{"compound": "Nb2CBi2", "space_group": "P-3m1", "method": "r2SCAN", "rigidity modulus [GPa]": 24, "Young's modulus of elasticity [GPa]": 59}
{"compound": "FeNaO2", "space_group": "I-42d", "system": "transition: Néel", "method": "r2SCAN+U fit to orders, Monte Carlo", "Néel point from a spin-model fit to magnetic orders [K]": 724, "experiment": "FeNaO2 (β, orthorhombic, Pna21): Néel temperature 723 K"}
{"compound": "AuKSb", "space_group": "C2/m", "system": "spin-unpolarized", "method": "r2SCAN", "enthalpy of formation [eV atom⁻¹]": -0.5}
{"compound": "Y2Te3", "space_group": "P4_2/nmc", "method": "r2SCAN", "cell volume per atom [A^3/atom]": 32}
{"compound": "Hg3BiTe4Br", "space_group": "P6_3mc", "method": "HSE06", "computed minimum direct band gap [eV]": 1.70}
{"compound": "CaNi2Zn3", "space_group": "P6/mmm", "method": "PBE", "computed electronic band gap [eV]": 0.0}
{"compound": "BeSbF5", "space_group": "Pnma", "method": "r2SCAN+rVV10", "cell volume per atom [A^3/atom]": 14}
{"compound": "Ag2Rb6OS", "space_group": "Fm-3m", "method": "r2SCAN", "cell volume per atom [A^3/atom]": 42}
{"compound": "Li2PdC2O6", "space_group": "P-1", "system": "spin-unpolarized", "method": "r2SCAN", "enthalpy of formation [eV atom⁻¹]": -1.6}
{"compound": "LiRhAsO4F", "space_group": "P-1", "method": "r2SCAN", "magnetization M [μB per atom]": 0.0}
{"compound": "Ca3AsBr3", "space_group": "Pm-3m", "method": "r2SCAN+rVV10", "magnetization M [μB per atom]": 0.0}
{"compound": "MoMnI6", "space_group": "R3", "method": "r2SCAN+U+rVV10", "cell volume per atom [A^3/atom]": 35}
{"compound": "Sr2CrRuO6", "space_group": "I4/m", "method": "r2SCAN", "enthalpy of formation [eV atom⁻¹]": -2.4}
{"compound": "LiTa2S4", "space_group": "P-6m2", "method": "r2SCAN", "enthalpy of formation [eV atom⁻¹]": -1.3}
{"compound": "Mn2Bi2Se5", "space_group": "P-3m1", "method": "HSE06", "computed minimum direct band gap [eV]": 1.58}
{"compound": "vacancy-ordered double perovskite Cs2TeCl6", "method": "HSEsol", "enthalpy of formation [eV atom⁻¹]": -1.4}
{"compound": "Al2Rb2H3", "space_group": "C2/m", "method": "HSE06", "computed electronic band gap [eV]": 0.9}
{"compound": "UYS2", "space_group": "R-3m", "method": "r2SCAN", "cell volume per atom [A^3/atom]": 22}
{"compound": "VFe2O5F", "space_group": "Pmn2_1", "method": "r2SCAN+U", "magnetization M [μB per atom]": 0.0}
{"compound": "BaIn", "space_group": "Cmcm", "method": "r2SCAN", "cell volume per atom [A^3/atom]": 36}
{"compound": "1T-TaSe2", "method": "rev-vdW-DF2", "cell volume per atom [A^3/atom]": 22, "experiment": "TaSe2 (P63/mmc): volume 21.75 Å³/atom (diffraction)"}
{"compound": "PdNi2Se3", "space_group": "P6_3/mcm", "method": "r2SCAN", "cell volume per atom [A^3/atom]": 17}
{"compound": "Lu4La2O9", "space_group": "C2/m", "method": "r2SCAN", "mass density [g/cc]": 8.72, "ΔE vs. competing phases [meV per atom]": 87, "energy of cohesion [eV atom⁻¹]": 7.11}
{"compound": "Cd2KBS4", "space_group": "I-42m", "method": "HSE06", "computed minimum direct band gap [eV]": 2.31}